{"formula": "cubic In2Ge2O7", "xc": "r2SCAN meta-GGA", "electron effective mass [mₑ]": 0.22}
{"formula": "monoclinic Y2GeSiO7", "sg": "Cm, monoclinic", "xc": "DFT (PBE)", "theoretical energy gap [eV]": 4.6}
{"formula": "cubic V6FeNi", "sg": "Pm-3, cubic", "xc": "r2SCAN meta-GGA", "theoretical energy gap [eV]": 0.0}
{"formula": "orthorhombic HfTi2N3", "sg": "Immm, orthorhombic", "xc": "PET-OMat-S (machine-learned potential)", "B0 [GPa]": 255}
{"formula": "orthorhombic CaI2", "sg": "Pnnm, orthorhombic", "xc": "PBEsol+D3(BJ)", "volume per atom [Å³ per atom]": 38}
{"formula": "orthorhombic NiAuSn8", "sg": "C222, orthorhombic", "case": "+1% biaxial strain in the (001) plane", "xc": "DFT (PBEsol)", "a-axis length [Å]": 6.464, "unit cell dimension b [Å]": 11.54, "lattice parameter c [Å]": 6.388, "volumetric mass density [g/cm³]": 8.400, "mean NN distance [Å]": 2.720, "shortest Au nearest-neighbour distance [Å]": 2.860}
{"formula": "tetragonal BaSe3", "sg": "P-42_1m, tetragonal", "case": "+1.5% biaxial strain in the (001) plane", "xc": "vdW-DF-cx", "strain energy [meV atom⁻¹]": 3.070, "⟨σ∥⟩ (tension positive) [GPa]": 1.185}
{"formula": "orthorhombic B3NP2", "sg": "Imm2, orthorhombic", "case": "+3% biaxial strain in the (100) plane", "xc": "DFT (PBEsol)", "first-shell N bond distance (max.) [Å]": 1.738, "out-of-plane strain normal to (100) [%]": -0.675}
{"formula": "trigonal Rb2Cr2Ni2O7", "sg": "P-31m, trigonal", "xc": "PBE+U", "largest on-site spin moment [Bohr magnetons]": 1.980}
{"formula": "tetragonal ZrSi3O8", "sg": "P-4m2, tetragonal", "xc": "DFT (PBEsol)", "directionally averaged hole effective mass (harmonic mean) [mₑ]": 1.786}
{"formula": "orthorhombic Mn3Pd", "sg": "Pmm2, orthorhombic", "xc": "PET-OMat-S (machine-learned potential)", "remark": "without LO-TO splitting", "highest phonon wavenumber at q = 0 (without LO–TO splitting) [1/cm]": 249}
{"formula": "monoclinic La2BiAlO6", "sg": "C2/m, monoclinic", "xc": "MACE-MPA-0 (machine-learned potential)", "volume per atom [Å³ per atom]": 14}
{"formula": "SnSc2Te4", "case": "two-dimensional structure", "xc": "DFT (PBEsol)", "remark": "without LO-TO splitting", "highest phonon wavenumber at q = 0 (without LO–TO splitting) [1/cm]": 238}
{"formula": "hexagonal Sc2GaAlO6", "sg": "P-6m2, hexagonal", "case": "+0.8% uniaxial strain along [0001]", "xc": "DFT (PBEsol)", "directionally averaged hole effective mass (harmonic mean) [mₑ]": 1.162, "strain energy [meV atom⁻¹]": 0.371, "longitudinal stress in uniaxial tension (+) or compression (−) [GPa]": 1.693}
{"formula": "hexagonal LiLa2ZnGa2", "sg": "P-6m2, hexagonal", "xc": "DFT (PBE)", "volumetric mass density [g/cm³]": 5.612, "mean NN distance [Å]": 2.870, "a-axis length [Å]": 4.594, "lattice parameter c [Å]": 7.928, "mean Ga-site bond distance (CN = 3) [Å]": 2.652}
{"formula": "rhombohedral Cd5S3Se2", "sg": "R3m, rhombohedral", "case": "+1.5% uniaxial strain along [0001]", "xc": "DFT (PBEsol)", "strain averaged over the two transverse directions [%]": -0.468}
{"formula": "trigonal NbPt2S2Te4", "sg": "P3m1, trigonal", "case": "+1% biaxial strain in the (0001) plane", "xc": "DFT (PBEsol)", "average DOS within approximately ±0.2 eV of the Fermi level [states/eV per atom]": 0.576}
{"formula": "orthorhombic Cd3SeTe2", "sg": "Imm2, orthorhombic", "xc": "TPSS", "volume per atom [Å³ per atom]": 34}
{"formula": "monoclinic CsLiH4SO5", "sg": "Cm, monoclinic", "case": "-1.5% biaxial strain in the (001) plane", "xc": "DFT (PBE)", "theoretical energy gap [eV]": 4.6}
{"formula": "trigonal In2PN", "sg": "P3m1, trigonal", "xc": "DFT (PBE)", "volume per atom [Å³ per atom]": 21}
{"formula": "orthorhombic BaSi2", "sg": "Pnma, orthorhombic", "xc": "DFT (PBE)", "volume per atom [Å³ per atom]": 29, "experiment": "volume 29.03 Å³/atom (diffraction)"}
{"formula": "monoclinic Ru2GeSi", "sg": "P2_1, monoclinic", "case": "+1.5% biaxial strain in the (001) plane, other dimensions held", "xc": "DFT (PBEsol)", "strain energy [meV atom⁻¹]": 8.377, "⟨σ∥⟩ (tension positive) [GPa]": 6.352}
{"formula": "Pt3GeSi", "sg": "Cmcm", "case": "-3% biaxial strain in the (001) plane", "xc": "DFT (PBE)", "volume per atom [Å³ per atom]": 16}
{"formula": "rhombohedral Cd5S2SeTe2", "sg": "R3m, rhombohedral", "case": "+2% biaxial strain in the (0001) plane, other dimensions held", "xc": "DFT (PBEsol)", "strain energy [meV atom⁻¹]": 6.780, "⟨σ∥⟩ (tension positive) [GPa]": 2.035}
{"formula": "L12 Pd3Fe", "sg": "Pm-3m, cubic", "xc": "DFT (PBEsol)", "net magnetic moment μ [Bohr magnetons per atom]": 1.1, "experiment": "saturation moment per atom 1.1 μB (Cu3Au type, polycrystal, atomically ordered, extrapolated to 0 K, magnetisation)"}
{"formula": "monoclinic Ge3Si3N8", "sg": "Pm, monoclinic", "case": "+0.75% biaxial strain in the (001) plane", "xc": "DFT (PBEsol)", "electron effective mass [mₑ]": 0.36}
{"formula": "orthorhombic Ir2NiAgAl4", "sg": "Cmmm, orthorhombic", "xc": "DFT (PBE)", "theoretical energy gap [eV]": 0.0}
{"formula": "cubic TaSTe", "sg": "F-43m, cubic", "case": "on the lattice of ReSTe", "xc": "DFT (PBE)", "lowest Γ-point phonon frequency excluding acoustic modes (imaginary reported as negative) [1/cm]": 71.88}
{"formula": "ZrRh", "sg": "Pm-3m", "xc": "SevenNet-0 (machine-learned potential)", "volume per atom [Å³ per atom]": 18, "experiment": "volume 17.24 Å³/atom (diffraction)"}
{"formula": "monoclinic Sb2SiWO8", "sg": "Pm, monoclinic", "xc": "DFT-LDA", "directionally averaged hole effective mass (harmonic mean) [mₑ]": 1.483}
{"formula": "tetragonal NaMnVF6", "sg": "P4_2nm, tetragonal", "xc": "MACE-MPA-0 (machine-learned potential)", "lowest Γ-point phonon frequency excluding acoustic modes (imaginary reported as negative) [1/cm]": 66.79}
{"formula": "monoclinic Ti3CuAl2", "sg": "P2/m, monoclinic", "case": "+2% biaxial strain in the (001) plane, other dimensions held", "xc": "DFT (PBE)", "net magnetic moment μ [Bohr magnetons per atom]": 0.1}